GGA-PBEsol predicts that the (110) surface of ZrTiN2 [P4/mmm] (8.9 Å film) (remark: doubtful: it includes the strain energy of another functional's geometry) has a surface energy γ of 1.50 J/m².
Experiment gives SbSeI (Pnma) a band gap of 1.7 eV (single crystal, indirect). HSE06 hybrid DFT predicts that antimony selenide iodide [No. 62] has a calculated maximum bandgap in the neighbourhood of the Fermi energy of 1.918 eV and a calculated E_LUMO − E_HOMO of 1.918 eV.
PBE+D3(BJ) gives WSSe [No. 8] an average volume per atom of 18.7 Å³ per atom.
GGA-PBEsol predicts that the (11-20) facet of TiTaCN [No. 160] (film thickness 6.1 Å) has an E_vac − EF of 3.93 eV.
GGA-PBE predicts that a neutral Ge vacancy (V_{Ge}) (site 6 of 11) in Ge11C [No. 156] (calculated in a cell of 36 atoms) has an average outward breathing displacement of the defect's nearest neighbours of 0.505 Å and a max. displacement of host atoms of 0.854 Å.
r2SCAN+D3(BJ) predicts that TaMoS3Se [No. 156] has a DOS near EF (about ±0.4 eV) of 0.360 states/eV per atom.
optB88-vdW gives a freestanding sheet of ordered Sc2Se0.5S2.5 (remark: doubtful) an electron affinity of 5.46 eV.
GGA-PBE gives L12 Ag3Au [No. 221] (remark: doubtful) an average volume per atom of 17.8 Å³ per atom.
r2SCAN meta-GGA gives the (100) surface of LiBGeO4 [I-4] (11.3 Å film) an ionization potential (IP) of 7.51 eV.
GGA-PBE predicts that InGa2Al2As5 [No. 160] (remark: doubtful: the gap is so narrow that the bands may be inverted) has an effective mass of electrons of 0.03 m0.
Measurements on CuAl0.5Ga0.5O2 (alloy, R-3m) find a band gap of 2.84 eV (optical absorption). HSE06 hybrid DFT gives Cu2GaAlO4 [P-3m1] a calculated bandgap of 2.87 eV.
GGA-PBEsol gives Cs2Ag2TiTe4 [No. 132] an E_form of -0.72 eV per atom.
r2SCAN meta-GGA gives O at the N position (O_{N}) (site 2 of 2) in Hf5C2N3 [No. 12] (1 out of 9) a substitution energy of -1.54 eV.
GGA-PBE predicts that the (010) facet of SrCaSi [No. 62] (film thickness 7.3 Å) has an electron affinity of 1.96 eV.
SevenNet-l3i5+D3(BJ) (machine-learned potential) predicts that a neutral Cd vacancy (V_{Cd}) in Lu4NiCd [No. 216] (relative to the pure elements, supercell of 24 atoms) has a formation energy E_f of 1.62 eV.
GGA-PBEsol predicts that Ta2WMo3C3N3 [No. 157] has an E_form of -0.50 eV per atom.
r2SCAN+D3(BJ) gives the (100) surface of HfZrCN [Pmn21] (9.7 Å film) an E_vac − EF of 3.62 eV.
GGA-PBEsol predicts that the (11-20) facet of CaCdAsBr [No. 187] (film thickness 7.2 Å) has a mean nearest-neighbour distance of 2.693 Å, a film thickness (nucleus to nucleus) of 5.263 Å and a shortest interatomic contact of 2.552 Å.
Experiment gives bulk Lu2Si2O7 (C2/m) an optical gap of 7.15 eV (10 K, exciton peak in synchrotron VUV luminescence excitation). HSE06 hybrid DFT predicts that the (110) facet of beta-lutetium disilicate (film thickness 10.6 Å) has a calculated bandgap of 5.77 eV.
GGA-PBEsol predicts that the (110) facet of YSc4N5 [No. 139] (film thickness 6.9 Å) has a surface energy γ of 1.19 J/m².
r2SCAN+rVV10 predicts that a freestanding sheet of zirconium triselenide [No. 11] (2-layer stack) has an ionization potential (IP) of 5.62 eV.
GGA-PBE predicts that ZnMnTe2 [No. 149] (remark: not the ground state) has a DOS near EF (about ±0.4 eV) of 0.496 states/eV per atom, a spin polarization near EF of -3.24 % and a maximum atom-resolved spin moment of 4.083 μ_B.
Experimentally, bulk LiF (Fm-3m) has a band gap of 13.6 eV (direct). GGA-PBEsol predicts that the (110) facet of lithium fluoride (film thickness 21.3 Å) has a calculated direct band gap of 6.232 eV.
Measurements on the (10-10) surface of Ru (P63/mmc) find a work function of 4.6 eV (single crystal, (10-10) face, recommended from several methods). GGA-PBEsol predicts that the (10-10) facet of elemental ruthenium (film thickness 9.3 Å) has an E_vac − EF of 4.85 eV.
r2SCAN meta-GGA predicts that Zr2CN [R-3m] has a DOS near EF (about ±0.4 eV) of 0.258 states/eV per atom.
PBE+D3(BJ) gives the (111) surface of Ag [Fm-3m] (7.0 Å film) a DOS near EF (about ±0.2 eV) of 0.300 states/eV per atom.
r2SCAN+D3(BJ) gives Sb at the S position (Sb_{S}) (site 3 of 6) in TaWS3Se [No. 156] (x_Sb = 5.56%) a DOS near EF (about ±0.4 eV) of 0.336 states/eV per atom.
GGA-PBE predicts that the (100) facet of In3P2As [No. 119] (film thickness 8.5 Å) has a surface energy γ of 0.53 J/m².
GGA-PBEsol predicts that AgTe3 [No. 229] (remark: doubtful) has a DOS near EF (about ±0.4 eV) of 0.490 states/eV per atom.
r2SCAN meta-GGA gives Ge3C [No. 160] a DOS near EF (about ±0.2 eV) of 0.134 states/eV per atom.
GGA-PBEsol gives the (100) facet of IrPtGeSi [No. 31] (film thickness 5.4 Å) a DOS near EF (about ±0.2 eV) of 0.445 states/eV per atom.
GGA-PBEsol gives Ru2ZnSi [P4/mmm] a Debye temperature from elastic wave velocities of 481.4 K.